Relaxed structures from a DFT study of interstitial Fe in Si3N4 (P63/m); neutral

They can include metastable forms, forms that only their symmetry keeps from distorting, and reference structures, such as a clean host or a free molecule. Many lattices were held, and may come from another functional.

A supercell with the defect (1 Fe, 48 N and 36 Si atoms, net moment 2 μB), relaxed in r2SCAN:
85
Lattice="3.8027 -6.5864 5.8111 -7.6053 0 5.8111 -3.8027 -6.5864 -5.8111" pbc="T T T"
N -2.764 -8.798 -2.203
N -6.238 -6.38 -2.205
N -2.406 -4.581 -2.204
N -1.021 -10.994 -0.727
Si -3.583 -9.248 -0.744
N -5.163 -8.515 -0.735
N -9.01 -6.792 -0.727
N -1.451 -6.799 -0.735
Si -6.216 -5.446 -0.745
Si -1.609 -5.066 -0.744
N -4.794 -4.442 -0.736
N -1.377 -1.974 -0.727
Fe -3.806 -6.58 0.001
Si -0.207 -10.497 0.72
N -7.597 -8.776 0.728
N -0.009 -8.777 0.728
N -2.812 -8.729 0.734
Si -5.997 -8.107 0.744
Si -8.987 -7.745 0.72
Si -1.388 -7.727 0.744
N -6.155 -6.373 0.734
N -2.443 -4.657 0.734
Si -4.023 -3.927 0.744
N -3.802 -2.206 0.729
Si -2.214 -1.518 0.72
Si -2.429 -12.013 2.165
Si -5.395 -11.652 2.179
N -3.804 -10.971 2.173
N -1.019 -10.999 2.169
Si -3.603 -9.255 2.195
N -5.199 -8.592 2.203
N -9.016 -6.79 2.17
N -1.368 -6.793 2.203
Si -6.214 -5.425 2.195
Si 1.38 -5.432 2.179
Si -9.19 -5.063 2.166
Si -1.591 -5.079 2.195
N -7.6 -4.393 2.173
N -4.842 -4.374 2.204
N -0.005 -4.395 2.173
Si -7.393 -2.675 2.179
Si 0.21 -2.683 2.166
N -1.373 -1.969 2.169
N -6.233 -11.206 3.632
Si -7.818 -10.498 3.631
Si -0.2 -10.503 3.615
N -7.611 -8.78 3.637
N -2.783 -8.76 3.641
N 0.001 -8.788 3.637
Si -6.021 -8.11 3.645
Si 1.592 -8.108 3.631
Si -8.996 -7.748 3.616
Si -1.374 -7.746 3.645
N -6.195 -6.382 3.641
N 1.413 -6.381 3.631
N -2.43 -4.617 3.641
Si -4.013 -3.903 3.645
N -6.588 -2.172 3.632
N -3.798 -2.191 3.638
Si -2.212 -1.507 3.615
Si -5.183 -1.154 3.632
Si -5.39 -11.654 5.079
N -3.794 -10.982 5.082
Si -3.595 -9.263 5.09
N -5.181 -8.561 5.094
N -1.403 -6.793 5.094
Si -6.224 -5.428 5.09
Si 1.379 -5.427 5.079
Si -1.589 -5.069 5.091
N -7.614 -4.396 5.083
N -4.824 -4.405 5.094
N -0.001 -4.381 5.082
Si -7.398 -2.678 5.08
N -6.227 -11.198 6.528
N -2.782 -8.765 6.538
Si -6.018 -8.106 6.542
Si -1.379 -7.746 6.542
N -6.201 -6.381 6.538
N 1.403 -6.38 6.528
N -2.426 -4.613 6.538
Si -4.011 -3.908 6.542
N -6.585 -2.181 6.528
N -5.175 -8.553 7.99
N -1.413 -6.792 7.99
N -4.82 -4.414 7.989

A supercell with the defect (1 Fe, 120 N and 90 Si atoms, net moment 2 μB), relaxed in r2SCAN:
211
Lattice="0 -13.1728 0 -11.408 -6.5864 0 0 0 -14.5277" pbc="T T T"
N -10.031 -17.787 -13.803
N -6.586 -15.351 -13.803
Si -9.821 -14.691 -13.801
Si -5.183 -14.332 -13.801
N -10.002 -12.966 -13.803
N -2.396 -12.966 -13.803
N -6.228 -11.201 -13.803
Si -7.813 -10.495 -13.801
Si -0.208 -10.495 -13.803
N -10.389 -8.765 -13.803
N -7.596 -8.777 -13.803
N -0.008 -8.776 -13.803
N -2.811 -8.73 -13.792
Si -5.996 -8.108 -13.784
Si -8.986 -7.745 -13.803
Si -1.388 -7.725 -13.784
N -6.154 -6.373 -13.792
N -2.442 -4.656 -13.792
Si -4.024 -3.926 -13.784
N -3.803 -2.205 -13.803
Si -2.215 -1.518 -13.803
N -8.981 -15.144 -12.35
N -5.211 -13.378 -12.35
N -8.625 -10.996 -12.35
N -1.018 -10.993 -12.351
N -9.012 -6.794 -12.351
N -1.378 -1.971 -12.351
Si -9.197 -18.242 -12.35
Si -7.395 -15.849 -12.348
Si -10.029 -12.017 -12.348
Si -2.419 -12.016 -12.35
Si -5.393 -11.652 -12.348
N -3.8 -10.977 -12.347
Si -11.2 -9.26 -12.35
Si -3.602 -9.259 -12.332
N -5.2 -8.598 -12.325
N -1.362 -6.791 -12.325
Si -6.217 -5.424 -12.332
Si -1.589 -5.076 -12.332
N -7.607 -4.394 -12.347
N -4.846 -4.37 -12.325
N -0.002 -4.388 -12.347
N -10.033 -17.795 -10.897
N -11.402 -15.374 -10.889
N -3.8 -15.36 -10.889
N -6.591 -15.342 -10.895
Si -9.813 -14.692 -10.895
Si -5.186 -14.325 -10.895
N -9.992 -12.967 -10.895
N -2.388 -12.964 -10.897
N -6.234 -11.209 -10.895
Si -7.817 -10.501 -10.895
Si -0.208 -10.502 -10.895
N -10.395 -8.759 -10.897
N -7.613 -8.784 -10.889
N -2.784 -8.756 -10.889
Si -6.023 -8.112 -10.884
Si -8.991 -7.742 -10.895
Si -1.372 -7.746 -10.884
N -6.191 -6.384 -10.889
N -2.433 -4.619 -10.889
Si -4.014 -3.901 -10.884
Si -2.209 -1.515 -10.895
Si -9.196 -18.241 -9.444
Si -7.395 -15.846 -9.442
N -8.98 -15.143 -9.441
N -5.212 -13.378 -9.441
Si -10.026 -12.018 -9.442
Si -2.421 -12.016 -9.444
Si -5.396 -11.654 -9.442
N -8.625 -10.997 -9.441
N -3.804 -10.976 -9.444
N -1.018 -10.998 -9.443
Si -11.199 -9.262 -9.444
Si -3.595 -9.259 -9.439
N -5.181 -8.559 -9.436
N -9.016 -6.792 -9.443
N -1.405 -6.793 -9.436
Si -6.222 -5.43 -9.439
Si -1.592 -5.07 -9.439
N -7.604 -4.391 -9.444
N -4.822 -4.407 -9.436
N 0 -4.392 -9.444
N -1.374 -1.969 -9.443
N -10.033 -17.79 -7.992
N -6.587 -15.347 -7.989
Si -9.817 -14.692 -7.989
Si -5.184 -14.328 -7.989
N -9.997 -12.968 -7.989
N -2.393 -12.966 -7.992
N -6.232 -11.204 -7.989
Si -7.816 -10.498 -7.989
Si -0.209 -10.5 -7.99
N -10.39 -8.762 -7.992
N -7.607 -8.781 -7.988
N -2.784 -8.762 -7.99
N 0 -8.783 -7.988
Si -6.016 -8.105 -7.987
Si -8.988 -7.742 -7.991
Si -1.381 -7.744 -7.987
N -6.196 -6.381 -7.99
N -2.428 -4.616 -7.99
Si -4.011 -3.91 -7.987
N -3.802 -2.194 -7.987
Si -2.21 -1.518 -7.991
Si -9.197 -18.24 -6.539
N -7.606 -17.562 -6.54
Si -7.396 -15.846 -6.537
N -8.981 -15.142 -6.536
N -5.212 -13.379 -6.536
Si -10.025 -12.017 -6.537
Si -2.422 -12.018 -6.539
Si -5.395 -11.655 -6.537
N -11.407 -10.978 -6.54
N -8.623 -10.997 -6.536
N -3.804 -10.978 -6.54
N -1.018 -10.999 -6.539
Si -11.198 -9.261 -6.539
Si -3.594 -9.262 -6.541
N -5.178 -8.556 -6.538
N -9.016 -6.792 -6.539
N -1.409 -6.792 -6.538
Si -6.225 -5.429 -6.541
Si -1.59 -5.068 -6.541
N -4.821 -4.41 -6.538
N -1.374 -1.969 -6.539
N -10.034 -17.789 -5.087
N -6.588 -15.347 -5.085
Si -9.818 -14.691 -5.084
Si -5.184 -14.329 -5.084
N -9.998 -12.967 -5.085
N -2.394 -12.968 -5.087
N -6.231 -11.204 -5.085
Si -7.814 -10.498 -5.084
Si -0.21 -10.5 -5.086
N -10.389 -8.762 -5.087
N -7.605 -8.781 -5.084
N -2.783 -8.766 -5.092
N -0.001 -8.782 -5.084
Si -6.014 -8.103 -5.089
Si -8.988 -7.741 -5.086
Si -1.384 -7.743 -5.089
N -6.2 -6.379 -5.092
N -2.425 -4.614 -5.092
Si -4.011 -3.913 -5.089
N -3.802 -2.196 -5.084
Si -2.21 -1.519 -5.086
Si -9.2 -18.24 -3.633
N -7.611 -17.558 -3.639
Si -7.398 -15.844 -3.633
N -8.98 -15.137 -3.631
N -5.217 -13.381 -3.631
Si -10.022 -12.017 -3.633
Si -2.42 -12.02 -3.633
Si -5.396 -11.657 -3.633
N -11.4 -10.975 -3.639
N -8.619 -11 -3.631
N -3.805 -10.985 -3.639
N -1.015 -11.003 -3.633
Si -11.196 -9.258 -3.633
Si -3.592 -9.272 -3.644
N -5.172 -8.553 -3.639
N -9.022 -6.792 -3.633
N -1.415 -6.789 -3.639
Si -6.234 -5.427 -3.644
Si -1.583 -5.061 -3.644
N -4.822 -4.417 -3.639
N -1.372 -1.963 -3.633
N -10.033 -17.788 -2.178
N -6.587 -15.352 -2.177
N -3.806 -15.369 -2.181
Si -9.817 -14.689 -2.178
Si -5.186 -14.329 -2.178
N -10.002 -12.965 -2.177
N -2.395 -12.967 -2.178
N -6.227 -11.201 -2.177
Si -7.813 -10.499 -2.178
Si -0.211 -10.497 -2.18
N -10.389 -8.763 -2.178
N -7.603 -8.784 -2.181
N -2.76 -8.802 -2.203
N 0.001 -8.779 -2.181
Si -6.016 -8.096 -2.196
Si -8.985 -7.742 -2.18
Si -1.388 -7.748 -2.196
N -6.243 -6.382 -2.203
N -2.405 -4.575 -2.203
Si -4.004 -3.914 -2.196
Si -2.212 -1.521 -2.18
Si -9.193 -18.24 -0.727
Si -7.398 -15.85 -0.725
N -8.982 -15.145 -0.725
N -5.209 -13.379 -0.725
Si -10.028 -12.014 -0.725
Si -2.423 -12.014 -0.727
Si -5.391 -11.654 -0.725
N -8.625 -10.994 -0.725
N -3.802 -10.967 -0.725
N -1.019 -10.994 -0.725
Si -11.2 -9.264 -0.727
Si -3.582 -9.247 -0.744
N -5.163 -8.517 -0.736
N -9.012 -6.793 -0.725
N -1.451 -6.799 -0.736
Si -6.217 -5.447 -0.744
Si -1.609 -5.065 -0.744
N -7.597 -4.396 -0.725
N -4.794 -4.443 -0.736
N -0.009 -4.395 -0.725
N -1.377 -1.972 -0.725
Fe -3.803 -6.586 0.001

A supercell with the defect (1 Fe, 48 N and 36 Si atoms, net moment 2 μB), relaxed in HSE06:
85
Lattice="3.7991 -6.5802 5.8041 -7.5982 0 5.8041 -3.7991 -6.5802 -5.8041" pbc="T T T"
N -2.761 -8.791 -2.2
N -6.234 -6.374 -2.2
N -2.404 -4.575 -2.2
N -1.022 -10.985 -0.726
Si -3.578 -9.241 -0.743
N -5.159 -8.513 -0.732
N -9.003 -6.783 -0.726
N -1.445 -6.791 -0.732
Si -6.215 -5.441 -0.743
Si -1.605 -5.058 -0.743
N -4.794 -4.436 -0.732
N -1.373 -1.972 -0.726
Fe -3.799 -6.58 0
Si -0.209 -10.487 0.72
N -7.592 -8.769 0.727
N -0.008 -8.77 0.727
N -2.805 -8.724 0.732
Si -5.994 -8.102 0.742
Si -8.978 -7.736 0.72
Si -1.384 -7.719 0.742
N -6.153 -6.369 0.731
N -2.44 -4.647 0.732
Si -4.021 -3.919 0.742
N -3.798 -2.201 0.728
Si -2.211 -1.518 0.72
Si -2.429 -12.002 2.164
Si -5.391 -11.637 2.176
N -3.801 -10.959 2.17
N -1.02 -10.99 2.168
Si -3.598 -9.245 2.19
N -5.195 -8.585 2.199
N -9.008 -6.782 2.168
N -1.365 -6.786 2.2
Si -6.208 -5.422 2.19
Si 1.376 -5.429 2.176
Si -9.181 -5.056 2.164
Si -1.592 -5.074 2.191
N -7.591 -4.389 2.17
N -4.838 -4.369 2.199
N -0.006 -4.392 2.17
Si -7.383 -2.673 2.176
Si 0.211 -2.682 2.164
N -1.37 -1.967 2.168
N -6.229 -11.194 3.627
Si -7.814 -10.487 3.627
Si -0.201 -10.495 3.613
N -7.606 -8.771 3.634
N -2.78 -8.751 3.635
N 0.001 -8.781 3.634
Si -6.016 -8.104 3.64
Si 1.591 -8.103 3.627
Si -8.989 -7.738 3.613
Si -1.371 -7.738 3.64
N -6.189 -6.378 3.635
N 1.411 -6.377 3.627
N -2.429 -4.612 3.635
Si -4.011 -3.898 3.64
N -6.58 -2.17 3.628
N -3.793 -2.188 3.634
Si -2.208 -1.506 3.613
Si -5.175 -1.15 3.627
Si -5.386 -11.64 5.073
N -3.792 -10.97 5.076
Si -3.59 -9.253 5.083
N -5.175 -8.553 5.086
N -1.402 -6.785 5.087
Si -6.219 -5.424 5.083
Si 1.376 -5.424 5.073
Si -1.589 -5.062 5.083
N -7.605 -4.391 5.076
N -4.82 -4.402 5.086
N -0.001 -4.378 5.076
Si -7.388 -2.676 5.073
N -6.222 -11.187 6.521
N -2.778 -8.755 6.529
Si -6.011 -8.1 6.534
Si -1.376 -7.736 6.534
N -6.194 -6.377 6.529
N 1.401 -6.375 6.521
N -2.426 -4.608 6.529
Si -4.01 -3.904 6.534
N -6.577 -2.178 6.521
N -5.169 -8.547 7.98
N -1.411 -6.783 7.98
N -4.818 -4.41 7.98

A supercell with the defect (1 Fe, 48 N and 36 Si atoms, net moment 2 μB), relaxed in PBEsol:
85
Lattice="3.8129 -6.6042 5.8211 -7.6259 0 5.8211 -3.8129 -6.6042 -5.8211" pbc="T T T"
N -2.76 -8.823 -2.213
N -6.262 -6.407 -2.214
N -2.418 -4.582 -2.213
N -1.037 -11.024 -0.729
Si -3.58 -9.265 -0.748
N -5.16 -8.523 -0.739
N -9.028 -6.799 -0.729
N -1.477 -6.81 -0.739
Si -6.234 -5.476 -0.748
Si -1.626 -5.071 -0.748
N -4.803 -4.478 -0.739
N -1.374 -1.99 -0.729
Fe -3.815 -6.602 0
Si -0.22 -10.52 0.719
N -7.611 -8.797 0.729
N -0.015 -8.797 0.729
N -2.824 -8.73 0.739
Si -6 -8.136 0.747
Si -9.001 -7.758 0.719
Si -1.392 -7.732 0.748
N -6.149 -6.398 0.738
N -2.467 -4.685 0.739
Si -4.047 -3.944 0.747
N -3.813 -2.218 0.729
Si -2.218 -1.534 0.719
Si -2.445 -12.053 2.165
Si -5.414 -11.67 2.184
N -3.815 -10.998 2.175
N -1.035 -11.029 2.169
Si -3.602 -9.279 2.203
N -5.208 -8.626 2.213
N -9.035 -6.797 2.169
N -1.364 -6.801 2.213
Si 1.374 -5.457 2.183
Si -6.236 -5.449 2.203
Si -9.216 -5.064 2.166
Si -1.602 -5.084 2.203
N -7.618 -4.406 2.175
N -4.867 -4.385 2.213
N -0.008 -4.408 2.175
Si -7.4 -2.685 2.183
Si 0.222 -2.694 2.166
N -1.37 -1.985 2.168
N -6.257 -11.227 3.639
Si -7.852 -10.523 3.637
Si -0.211 -10.533 3.617
N -7.634 -8.802 3.645
N 0.001 -8.814 3.645
Si 1.6 -8.142 3.637
Si -9.017 -7.759 3.618
N 1.413 -6.409 3.638
N -6.594 -2.176 3.639
N -3.806 -2.196 3.645
Si -2.211 -1.52 3.617
Si -5.187 -1.147 3.638
N -2.779 -8.783 3.652
Si -6.036 -8.144 3.655
Si -1.368 -7.759 3.655
N -6.217 -6.411 3.652
N -2.444 -4.619 3.652
Si -4.035 -3.909 3.655
Si -5.405 -11.672 5.087
N -3.798 -11.015 5.092
Si -3.593 -9.292 5.102
N -5.189 -8.596 5.105
N -1.399 -6.8 5.105
Si -6.251 -5.45 5.102
Si 1.372 -5.449 5.087
Si -1.595 -5.07 5.102
N -7.641 -4.411 5.092
N -4.85 -4.416 5.105
N -0.001 -4.386 5.091
Si -7.406 -2.691 5.087
N -6.25 -11.217 6.537
N -2.777 -8.788 6.549
N -6.224 -6.409 6.549
N 1.399 -6.408 6.536
N -2.439 -4.614 6.549
N -6.59 -2.187 6.537
Si -6.034 -8.14 6.555
Si -1.373 -7.759 6.555
Si -4.033 -3.913 6.555
N -5.182 -8.585 8.003
N -1.413 -6.799 8.004
N -4.845 -4.428 8.003
